Calculated properties

- Ir2PdZn3 (Cmmm): r2SCAN lowest zone-centre optic mode frequency (negative when imaginary) 52.94 cm-1
- HfSn3O8 (P-4m2), -1.5% strain applied along the [001] axis: PBEsol low-frequency dielectric constant 10.3
- NbAu3 (P4/mmm): mBEEF enthalpy of formation -0.18 eV atom⁻¹
- BeCd3Se2Te2 (Pmm2): PBEsol lowest zone-centre optic mode frequency (negative when imaginary) 29.01 cm-1
- IrIn6 (P4/mmm), +1.5% (110) biaxial strain: HSE06 mean atomic volume 24.4 A^3/atom
- CuAu-ordered CuInS2, +1% (001) biaxial strain: HSE06 mean atomic volume 21.7 A^3/atom [experiment: unstrained CuInS2 (I-42d): volume = 21.22 Å³/atom (diffraction)]
- Ti3PbB (Pm-3m): LAK mean atomic volume 16.8 A^3/atom
- TaZr2SiC4 (P3m1), at 4.5 GPa: PET-OMat-S (machine-learned potential) mean atomic volume 14.0 A^3/atom